Simulation summary

formula; space group; theory; result; measured
BiInRh2Nb2; I-42d, no. 122; DFT-r2SCAN; "calculated smallest valence-to-conduction band separation at the same k-point 0.59 eV; calculated band gap including spin-orbit coupling 0.52 eV"; -
Ca2K2CsCl7; I4/mmm, no. 139; DFT-HSE06; "calculated smallest valence-to-conduction band separation at the same k-point 6.50 eV; calculated band gap including spin-orbit coupling 6.36 eV"; -
GaPO2S2; C2, no. 5; DFT-HSE06; "calculated smallest valence-to-conduction band separation at the same k-point 4.45 eV; calculated band gap including spin-orbit coupling 4.23 eV"; -
Ce2PoO6; P-3m1, no. 164; DFT-HSE06; "calculated smallest valence-to-conduction band separation at the same k-point 2.93 eV; calculated band gap including spin-orbit coupling 2.81 eV; calculated minimum direct band gap with spin-orbit coupling 2.81 eV"; -
SrBaAsI; R3m, no. 160; r2SCAN+rVV10; "calculated smallest valence-to-conduction band separation at the same k-point 1.61 eV; calculated band gap including spin-orbit coupling 1.50 eV"; -
CrAl3S6; R3, no. 146; DFT-HSE06; calculated smallest valence-to-conduction band separation at the same k-point 2.99 eV; -
CrGaTe3; Pnma, no. 62; DFT-HSE06; calculated smallest valence-to-conduction band separation at the same k-point 0.72 eV; -
Ti3V2WP6O24; R3, no. 146; DFT-HSE06; calculated smallest valence-to-conduction band separation at the same k-point 1.08 eV; -
CsP4H7; P1, no. 1; DFT-HSE06; "calculated smallest valence-to-conduction band separation at the same k-point 2.99 eV; calculated band gap including spin-orbit coupling 2.79 eV"; -
Ca3O2(AsO4); Cmc21; DFT-HSE06; calculated smallest valence-to-conduction band separation at the same k-point 2.46 eV; -
C9H9NO2; P-1, no. 2; DFT-HSE06; "calculated smallest valence-to-conduction band separation at the same k-point 4.03 eV; calculated band gap including spin-orbit coupling 4.03 eV"; -
Ba3Zr2S7; I4/mmm; GW (G0W0@r2SCAN); "calculated smallest valence-to-conduction band separation at the same k-point 1.93 eV; QP weight at the VBM 0.74; quasiparticle renormalization factor Z at the CBM 0.77; calculated band gap including spin-orbit coupling 1.55 eV; calculated minimum direct band gap with spin-orbit coupling 1.89 eV"; Ba3Zr2S7 (P42/mnm): band gap = 1.28 eV (single crystal, 295 K, photoluminescence peak)
GaLa3OS5; Pnma, no. 62; DFT-HSE06; "calculated smallest valence-to-conduction band separation at the same k-point 2.01 eV; calculated band gap including spin-orbit coupling 2.01 eV"; band gap = 2.3 eV (diffuse reflectance)
Cu2(CH4N2S)(CN)2; P21, no. 4; DFT-HSE06; "calculated smallest valence-to-conduction band separation at the same k-point 3.48 eV; calculated band gap including spin-orbit coupling 3.18 eV"; -
Ba2BeZrS5; Cmc21; DFT-HSE06; "calculated smallest valence-to-conduction band separation at the same k-point 1.91 eV; calculated band gap including spin-orbit coupling 1.76 eV"; -
CrBaSe2F; P21/m, no. 11; DFT-HSE06; calculated smallest valence-to-conduction band separation at the same k-point 2.14 eV; -
V3SI7; Cm, no. 8; r2SCAN+U+rVV10; "calculated smallest valence-to-conduction band separation at the same k-point 0.64 eV; calculated band gap including spin-orbit coupling 0.29 eV"; -
CaSn2O10P2; Fddd, no. 70; DFT-HSE06; "calculated smallest valence-to-conduction band separation at the same k-point 4.47 eV; calculated band gap including spin-orbit coupling 4.44 eV; calculated minimum direct band gap with spin-orbit coupling 4.48 eV"; -
Sr(OH)Cl·4H2O; P-1; r2SCAN+rVV10; calculated smallest valence-to-conduction band separation at the same k-point 5.28 eV; -
FeLaF6; Fm-3m, no. 225; r2SCAN+U; calculated smallest valence-to-conduction band separation at the same k-point 4.16 eV; -
C14H8Mn2N2O10; P21/c, no. 14; r2SCAN+rVV10; calculated smallest valence-to-conduction band separation at the same k-point 1.10 eV; -
RhCd6O8; Fm-3m, no. 225; DFT-HSE06; calculated smallest valence-to-conduction band separation at the same k-point 1.18 eV; -
In3MnO6; R-3, no. 148; r2SCAN+U; calculated smallest valence-to-conduction band separation at the same k-point 0.67 eV; -
AuLaBaTeSe2; Cmcm, no. 63; DFT-HSE06; "calculated smallest valence-to-conduction band separation at the same k-point 1.82 eV; calculated band gap including spin-orbit coupling 1.65 eV; calculated minimum direct band gap with spin-orbit coupling 1.72 eV"; -
barium fluoride; P-62m, no. 189; DFT-HSE06; "calculated smallest valence-to-conduction band separation at the same k-point 8.41 eV; calculated band gap including spin-orbit coupling 8.37 eV"; BaF2 (Fm-3m): smallest direct gap = 11.0 eV (far-UV reflectance), band gap = 10.59 eV
silica; I-42d, no. 122; DFT-r2SCAN; calculated smallest valence-to-conduction band separation at the same k-point 6.56 eV; SiO2 (P42/mnm): optical gap = 8.75 eV (single crystal, 290 K, optical absorption threshold)
AgCs2Br7; I4/mmm, no. 139; DFT-HSE06; "calculated smallest valence-to-conduction band separation at the same k-point 0.50 eV; calculated band gap including spin-orbit coupling 0.35 eV; calculated minimum direct band gap with spin-orbit coupling 0.38 eV"; -
TcTl2I2Br4; C2/m, no. 12; r2SCAN+rVV10; "calculated smallest valence-to-conduction band separation at the same k-point 1.50 eV; calculated band gap including spin-orbit coupling 1.29 eV"; -
MgSe2; R-3m; DFT-HSE06; "calculated smallest valence-to-conduction band separation at the same k-point 0.88 eV; calculated band gap including spin-orbit coupling 0.72 eV"; -
C8H15B9O2Ru; P21; DFT-HSE06; "calculated smallest valence-to-conduction band separation at the same k-point 4.24 eV; calculated band gap including spin-orbit coupling 4.23 eV"; -
Rh2Te2BrCl; Cm, no. 8; r2SCAN+rVV10; "calculated smallest valence-to-conduction band separation at the same k-point 0.83 eV; calculated band gap including spin-orbit coupling 0.77 eV"; -
V3Se2S2; C2/m, no. 12; DFT-HSE06; calculated smallest valence-to-conduction band separation at the same k-point 0.77 eV; -